Crystal  Symmetry  Method  Remark  Result  measured
Lu8Y7MoO32  Cm  r²SCAN  -  largest atomic moment 1.07 μB; magnetisation 0.06 T  -
Cu(NH3)2(C2N3)2  P21/c  rev-vdW-DF2  the magnetic order is undecided  largest atomic moment 0.59 μB; magnetisation 0.00 T; lead of parallel spins over the best other order 0.0 meV per magnetic atom  -
CrCu16Ca15O32  C2/m  r2SCAN+U  the magnetic order is undecided  largest atomic moment 2.53 μB; magnetisation 0.05 T; size of the spin polarisation at Fermi level 1 %  -
HfTe  R-3m  r2SCAN+rVV10  the magnetic order is undecided  largest atomic moment 0.09 μB; magnetisation 0.06 T; size of the spin polarisation at Fermi level 29 %; lead of parallel spins over the best other order 2 meV per magnetic atom  -
WZr15O32  I-42m  PBE0  the magnetic order is undecided  largest atomic moment 0.95 μB; magnetisation 0.04 T  -
VTi5C3  C2/m  r²SCAN  the magnetic order is undecided  largest atomic moment 0.07 μB; magnetisation 0.03 T; size of the spin polarisation at Fermi level 29 %  -
Pt3ZrS4O16  P1  r²SCAN  -  largest atomic moment 0.63 μB; magnetisation 0.00 T; lead of parallel spins over the best other order -1 meV per magnetic atom  -
Ti3NiZnMgO9  P3  r2SCAN+U  the magnetic order is undecided  largest atomic moment 1.69 μB; magnetisation 0.00 T; lead of parallel spins over the best other order 0.0 meV per magnetic atom  -
Sn15Pt16MoMg32  P1  r²SCAN  -  largest atomic moment 1.97 μB; magnetisation 0.00 T; size of the spin polarisation at Fermi level 0.00 %  -
Cu3PbO6  Cmmm  r²SCAN  -  largest atomic moment 0.81 μB; magnetisation 0.00 T; size of the spin polarisation at Fermi level 0.00 %; lead of parallel spins over the best other order -28 meV per magnetic atom  -
Co4Ta4Si7  I4/mmm  r²SCAN  the magnetic order is undecided  largest atomic moment 0.18 μB; magnetisation 0.00 T; size of the spin polarisation at Fermi level 0.00 %; lead of parallel spins over the best other order -1 meV per magnetic atom  -
Ga31OsSb8As24  Cm  r2SCAN+rVV10  -  largest atomic moment 0.25 μB; magnetisation 0.00 T; lead of parallel spins over the best other order -15 meV per magnetic atom  -
β-CrPO4  Cmcm  r2SCAN+U  -  largest atomic moment 2.41 μB; magnetisation 0.00 T; lead of parallel spins over the best other order -8 meV per magnetic atom  ordered moment = 2.5 μB (β, CrVO4 type, for Cr, neutron diffraction)
Mn3TaHf2  Pbcm  r2SCAN+rVV10  the magnetic order is undecided  largest atomic moment 2.92 μB; magnetisation 0.00 T; size of the spin polarisation at Fermi level 0.00 %  -
Co3Mg2Si  R-3m  GGA-PBEsol  -  largest atomic moment 0.87 μB; magnetisation 0.37 T; size of the spin polarisation at Fermi level 62 %; lead of parallel spins over the best other order 5 meV per magnetic atom  -
MgTi3  Pm-3m  r²SCAN  -  largest atomic moment 0.93 μB; magnetisation 0.00 T; size of the spin polarisation at Fermi level 0.00 %; lead of parallel spins over the best other order -38 meV per magnetic atom  -
W3Sn4CoCu24S32  I-42m  r²SCAN  -  largest atomic moment 1.63 μB; magnetisation 0.00 T; size of the spin polarisation at Fermi level 0.00 %; lead of parallel spins over the best other order -8 meV per magnetic atom  -
V2Ti3Ge3  P63/mcm  r2SCAN+rVV10  -  largest atomic moment 1.06 μB; magnetisation 0.00 T; size of the spin polarisation at Fermi level 0.00 %; lead of parallel spins over the best other order -46 meV per magnetic atom  -
Pb8Ge7MoF48  P-1  PBE0  the magnetic order is undecided  largest atomic moment 1.09 μB; magnetisation 0.02 T  -
MnFeAl2  Pmmm  r²SCAN  -  largest atomic moment 3.29 μB; magnetisation 0.00 T; size of the spin polarisation at Fermi level 0.00 %  MnFeAl2 (alloy, Pm-3m): saturation moment per atom = 0.44 μB (2 K, SQUID)
Hf4NiCa23O32  Cmmm  r²SCAN  the magnetic order is undecided  largest atomic moment 1.67 μB; magnetisation 0.03 T; lead of parallel spins over the best other order -1 meV per magnetic atom  -
Mn3Li2Si3O10  C2/c  r2SCAN+U  -  largest atomic moment 4.25 μB; magnetisation 0.00 T; lead of parallel spins over the best other order -16 meV per magnetic atom  -
Ni2BiNa3O6  C2/m  r²SCAN  -  largest atomic moment 1.65 μB; magnetisation 0.00 T; lead of parallel spins over the best other order -2 meV per magnetic atom  ordered moment = 2.16 μB (for Ni, 2 K, saturation magnetisation per Ni above 8.3 T)
Ru6MnSi5  Cmmm  r²SCAN  -  largest atomic moment 3.55 μB; magnetisation 0.00 T; size of the spin polarisation at Fermi level 0.00 %; lead of parallel spins over the best other order -90 meV per magnetic atom  -
GaCo4Fe7  P-1  r²SCAN  -  largest atomic moment 2.94 μB; magnetisation 2.20 T; size of the spin polarisation at Fermi level 32 %; lead of parallel spins over the best other order 120 meV per magnetic atom  -
Fe5Ni2  C2/m  r²SCAN  -  largest atomic moment 2.98 μB; magnetisation 2.26 T; size of the spin polarisation at Fermi level 66 %; lead of parallel spins over the best other order 118 meV per magnetic atom  -
AlWCl8  Cmcm  r²SCAN  the magnetic order is undecided  largest atomic moment 0.54 μB; magnetisation 0.04 T; lead of parallel spins over the best other order 0.0 meV per magnetic atom  -
K3Mn2F7  I4/mmm  r2SCAN+U+rVV10  -  largest atomic moment 4.21 μB; magnetisation 0.00 T; lead of parallel spins over the best other order -31 meV per magnetic atom  -
Fe7Ge  I4/mmm  r²SCAN  -  largest atomic moment 2.91 μB; magnetisation 2.23 T; size of the spin polarisation at Fermi level 32 %; lead of parallel spins over the best other order 49 meV per magnetic atom  -
Fe2Pb3Te2O12  Cc  HSE  -  largest atomic moment 4.03 μB; magnetisation 0.00 T; lead of parallel spins over the best other order -38 meV per magnetic atom  -
Ni8La15O32  Cm  r2SCAN+U  the magnetic order is undecided  largest atomic moment 1.50 μB; magnetisation 0.20 T; size of the spin polarisation at Fermi level 100 %; lead of parallel spins over the best other order 0.0 meV per magnetic atom  -
CuLa3Ge3  Imm2  r²SCAN  -  largest atomic moment 0.20 μB; magnetisation 0.00 T; size of the spin polarisation at Fermi level 0.00 %; lead of parallel spins over the best other order -4 meV per magnetic atom  -